Computed values

antifluorite Mg2Ge | PBE+D3 (remark: of the electrons alone, at long wavelengths) | refractive index n: 3.98 | birefringence Δn: 0.000; vs experimental value: refractive index 3.9 (at 550 nm, approximate value)
ZnSm2BaO5 (Pnma, #62) | HSE (remark: of the electrons alone, at long wavelengths) | refractive index n: 2.02 | birefringence Δn: 0.0236
CuGd2O4 (I4/mmm, #139), on the r2SCAN structure | r2SCAN with independent particles and HSE06's gap, at long wavelengths | refractive index n: 2.26 | birefringence Δn: 0.426
rock-salt SnTe | BLYP (remark: of the electrons alone, at long wavelengths) | refractive index n: 6.18 | birefringence Δn: 0.000; vs experimental value: refractive index 6.5
MgCa2Si2O7 (P-421m, #113), on the r2SCAN+rVV10 structure | r²SCAN (remark: of the electrons alone, at long wavelengths) | refractive index n: 1.66 | birefringence Δn: 0.00819; vs experimental value: refractive index 1.633 (akermanite, single crystal, at 589 nm, single listed index), size of the birefringence 0.008 (åkermanite)
YGG (Ga5Y3O12) | HSE06+D3 (remark: of the electrons alone, at long wavelengths) | refractive index n: 1.91 | birefringence Δn: 0.000; vs experimental value: refractive index 1.916 (at 1086.7 nm, minimum deviation)
NbTbBa2O6 (I4/m, #87) | BLYP (remark: of the electrons alone, at long wavelengths) | refractive index n: 2.17 | birefringence Δn: 0.0163
PbO (P4/nmm, #129) | r2SCAN0 (remark: of the electrons alone, at long wavelengths) | refractive index n: 2.21 | birefringence Δn: 0.0646; vs experimental value: refractive index 2.61 (litharge), size of the birefringence 0.13 (litharge, at 671 nm, ordinary minus extraordinary index, Li light)
Sr3Cr2O8 (R-3m), on the r2SCAN+U structure | r2SCAN+U with independent particles and G0W0's gap (remark: at long wavelengths) | refractive index n: 2.11 | birefringence Δn: 0.0844
orthoferrite FeYO3 | HSE (remark: of the electrons alone, at long wavelengths) | refractive index n: 2.23 | birefringence Δn: 0.0506; vs experimental value: size of the birefringence 0.034 (single crystal, n_a - n_b, light along c, wavelengths 1100-1800 nm; later compensator data somewhat smaller, polarization rotation spectrum)
hübnerite (WMnO4), on the r2SCAN+U structure | r2SCAN+U with independent particles and HSE06's gap, at 589 nm | refractive index n: 2.35 | birefringence Δn: 0.208; vs experimental value: refractive index 2.22 (huebnerite, at 589 nm), size of the birefringence 0.13 (hübnerite, single crystal, at 589 nm)
CoBaF4 (Cmc21, #36), on the r2SCAN+U structure | HSE (remark: on the structure from r²SCAN+U, of the electrons alone, at long wavelengths) | refractive index n: 1.54 | birefringence Δn: 0.0363
orthorhombic AlGdO3 | HSE (remark: of the electrons alone, at long wavelengths) | refractive index n: 1.98 | birefringence Δn: 0.0270
α-SnSe | PBE+D3 (remark: of the electrons alone, at long wavelengths) | refractive index n: 4.76 | birefringence Δn: 0.646; vs experimental value: refractive index 3.8 (at 589 nm)
Mg2Si (Fm-3m), on the r2SCAN structure | r2SCAN with independent particles and r2SCAN's gap, at 589 nm | refractive index n: 4.84 | birefringence Δn: 0.000; vs experimental value: refractive index 4 (at 550 nm, approximate value)
fluorite-type SrCl2, on the r2SCAN+rVV10 structure | r2SCAN+rVV10 with independent particles and G0W0's gap, at 589 nm | refractive index n: 1.64 | birefringence Δn: 0.000; vs experimental value: refractive index 1.6
rock-salt CdO, on the r2SCAN+D4 structure | r²SCAN (remark: of the electrons alone, at long wavelengths) | refractive index n: 2.41 | birefringence Δn: 0.000; vs experimental value: refractive index 2.49 (at 671 nm, lithium light)
orthorhombic GeS | LDA (remark: of the electrons alone, at long wavelengths) | refractive index n: 4.18 | birefringence Δn: 0.232; vs experimental value: refractive index 3.267 (at 589 nm)
rock-salt CaO | B3LYP (remark: of the electrons alone, at long wavelengths) | refractive index n: 1.82 | birefringence Δn: 0.000; vs experimental value: refractive index 1.837 (cubic, 293 K)
Ta2MgBa3O9 (P-3m1, #164) | HSEsol (remark: of the electrons alone, at long wavelengths) | refractive index n: 2.03 | birefringence Δn: 0.0201
sylvite (KCl) | PBE0 (remark: of the electrons alone, at long wavelengths) | refractive index n: 1.48 | birefringence Δn: 0.000; vs experimental value: refractive index 1.4904 (at 589 nm)
calcite CaCO3 (R-3c, #167) | B3LYP (remark: of the electrons alone, at long wavelengths) | refractive index n: 1.59 | birefringence Δn: 0.160; vs experimental value: refractive index 1.58 (powder, pigment average, visible), size of the birefringence 0.172 (chalk pigment)
spinel MnFe2O4 (Fd-3m) | B3LYP (remark: of the electrons alone, at long wavelengths) | refractive index n: 2.46 | birefringence Δn: 0.000; vs experimental value: refractive index 2.3 (jacobsite, at 589 nm)
monoclinic GaTe (C2/m, #12) | GGA-PBEsol (remark: of the electrons alone, at long wavelengths) | refractive index n: 3.26 | birefringence Δn: 0.270